| compound | symmetry | system | method | remark | calculated band gap [eV] | measured |
|---|---|---|---|---|---|---|
| rhombohedral AlB₂BiO₆ | R3̄ | - | HSEsol | - | 5.56 | - |
| BaGeN$_{2}$ | Pbca | - | DD-r2SCANH with r2SCAN's spin-orbit coupling | - | 4.24 | - |
| rhombohedral Cu₃TbTe₃ | R3̄ | - | an optimally tuned hybrid | 4f levels left out | 1.40 | - |
| Mg$_{16}$Cr$_{7}$WN$_{24}$ | Pm | - | HSE06 hybrid DFT | - | 0.87 | - |
| BaAgSeF | P4/nmm | - | r2SCAN meta-GGA | - | 1.74 | - |
| RbYO2 | R-3m | - | HSE06 hybrid DFT | - | 5.16 | - |
| PtAg$_{24}$Sn$_{7}$ | Imm2 | - | r2SCAN meta-GGA | - | 0.00 | - |
| SrCaSn | Pnma | - | G0W0 with spin-orbit coupling | - | 0.80 | - |
| ZnIn7Ga24N32 | P-43m | - | r2SCANh | - | 0.00 | - |
| Sr$_{2}$GaO$_{3}$Br | P4/nmm | - | HSE06 hybrid DFT | - | 4.00 | - |
| SrLa$_{4}$Si$_{3}$O$_{13}$ | P$\bar{3}$ | spin-paired calculation | r2SCAN meta-GGA | - | 5.21 | - |
| Tl$_{2}$MgSiSe$_{4}$ | I$\bar{4}$2m | - | HSE06 hybrid DFT | - | 1.11 | - |
| β-BiTaO$_{4}$ | - | - | G0W0 with spin-orbit coupling | - | 4.16 | band gap = 2.77 eV (powder, UV-visible diffuse reflectance) |
| ScNb(PO$_{4}$)$_{2}$(SO$_{4}$) | Cc | - | r2SCANh | - | 3.95 | - |
| Mg$_{2}$Pt$_{3}$Si | R$\bar{3}$m | - | HSE06 hybrid DFT | - | 0.00 | - |
| CaMg$_{2}$Sb$_{2}$ | P$\bar{3}$m1 | - | HSE06 hybrid DFT | - | 1.33 | - |